{"formula": "LaAuGa2", "sg": "#166", "case": "+3% biaxial strain in the (0001) plane, other dimensions held", "xc": "AM05", "mean density of states in a window of roughly ±0.2 eV centred on E_F [states/eV per atom]": 0.464, "average v_F [10⁵ m/s]": 5.454, "strain energy per atom [meV atom⁻¹]": 24.68, "half-trace of the in-plane stress tensor (compression negative) [GPa]": 5.950}
{"formula": "PdNi2Ga", "sg": "#123", "case": "+0.8% biaxial strain in the (110) plane", "xc": "DFT (PBEsol)", "min. optical phonon freq. at Γ (imag. as negative) [1/cm]": 120.8}
{"formula": "ordered CaSe0.5Te0.5", "sg": "#166", "xc": "MACE-MPA-0+D3(BJ) (machine-learned potential)", "formation energy from the elements [eV/atom]": -1.90}
{"formula": "GeAlGaO4", "sg": "#9", "xc": "AM05", "electron effective mass [m0]": 1.07}
{"formula": "SrPb4Se5", "sg": "#71", "xc": "HSE06 hybrid DFT", "Θ_D (elastic) [K]": 209.6}
{"formula": "ZrCu3S4", "sg": "#215", "xc": "HSE12s+SOC", "remark": "doubtful: the average over energy may be far from the value at the Fermi level itself, and can even change the other way", "mean density of states in a window of roughly ±0.2 eV centred on E_F [states/eV per atom]": 0.880}
{"formula": "AgCu2Bi", "sg": "#59", "xc": "DFT (PBEsol)", "min. optical phonon freq. at Γ (imag. as negative) [1/cm]": 56.76}
{"formula": "V2SiO5", "sg": "#141", "xc": "MACE-MPA-0 (machine-learned potential)", "Hill-averaged shear modulus G_H [GPa]": 55.29, "Hill-averaged Young's modulus [GPa]": 149.4, "elastic stiffness c11 [GPa]": 298.3, "elastic stiffness c12 [GPa]": 138.5, "elastic stiffness c13 [GPa]": 113.0, "elastic stiffness c33 [GPa]": 213.8}
{"formula": "MgZnGeS4", "sg": "#82", "xc": "DFT (PBEsol)", "static dielectric constant": 8.7}
{"formula": "Ti4RuIrSi4", "sg": "#12", "xc": "HSE06 hybrid DFT", "computed electronic band gap [eV]": 0.00}
{"formula": "Mn6Se4TeS", "sg": "#8", "xc": "DFT (PBEsol)", "magnetic moment per atom [μ_B/atom]": 2.41}
{"formula": "ZrAu", "sg": "#129", "xc": "DFT (PBEsol)", "remark": "without LO-TO splitting", "ω_max(Γ) [1/cm]": 216}
{"formula": "Ga", "sg": "#63", "xc": "HSE06 hybrid DFT", "mean atomic volume [Å³ per atom]": 18.6, "observed": "volume 18.68 Å³/atom (257 K, diffraction)"}
{"formula": "Co2AlSi2", "sg": "#164", "case": "-0.75% biaxial strain in the (10-10) plane", "xc": "r2SCAN meta-GGA", "mean density of states in a window of roughly ±0.2 eV centred on E_F [states/eV per atom]": 0.283, "strain energy per atom [meV atom⁻¹]": 1.914, "half-trace of the in-plane stress tensor (compression negative) [GPa]": -3.438}
{"formula": "Zn7S3Te4", "sg": "Imm2", "case": "+3% shear strain between [001] and [100]", "xc": "PET-OMat-S (machine-learned potential)", "min. optical phonon freq. at Γ (imag. as negative) [1/cm]": 36.09}
{"formula": "zincblende GaN", "xc": "RPA@r²SCAN", "formation energy from the elements [eV/atom]": -0.63, "observed": "GaN (P63mc): formation enthalpy -160 kJ/mol"}
{"formula": "ScGaBi2S6", "sg": "Pm", "xc": "r2SCAN meta-GGA", "mean atomic volume [Å³ per atom]": 25.1}
{"formula": "L12 Fe3Pt", "sg": "#221", "case": "+1.2% biaxial strain in the (110) plane", "xc": "MACE-MPA-0 (machine-learned potential)", "remark": "without LO-TO splitting", "ω_max(Γ) [1/cm]": 212}
{"formula": "In2O3", "sg": "#12", "xc": "PBE0", "computed lowest direct bandgap [eV]": 2.937, "observed": "In2O3 (cubic, Ia-3): band gap 2.8 eV (direct)"}
{"formula": "HgGa4P4Se", "sg": "R3m", "case": "+0.75% biaxial strain in the (0001) plane", "xc": "HSE06 hybrid DFT", "lattice strain perpendicular to the (0001) planes [%]": -0.346}
{"formula": "Sc2CoPd", "sg": "#123", "xc": "DFT (PBEsol)", "formation energy from the elements [eV/atom]": -0.64}
{"formula": "CdZr3N", "sg": "#47", "xc": "HSE06 hybrid DFT", "formation energy from the elements [eV/atom]": -0.85}
{"formula": "Al6Si5", "sg": "R-3c", "case": "-1.6% biaxial strain in the (0001) plane", "xc": "r2SCAN meta-GGA", "remark": "without LO-TO splitting", "ω_max(Γ) [1/cm]": 442}
{"formula": "Hf2ZrN", "sg": "#65", "xc": "DFT (PBEsol)", "min. optical phonon freq. at Γ (imag. as negative) [1/cm]": 119.8}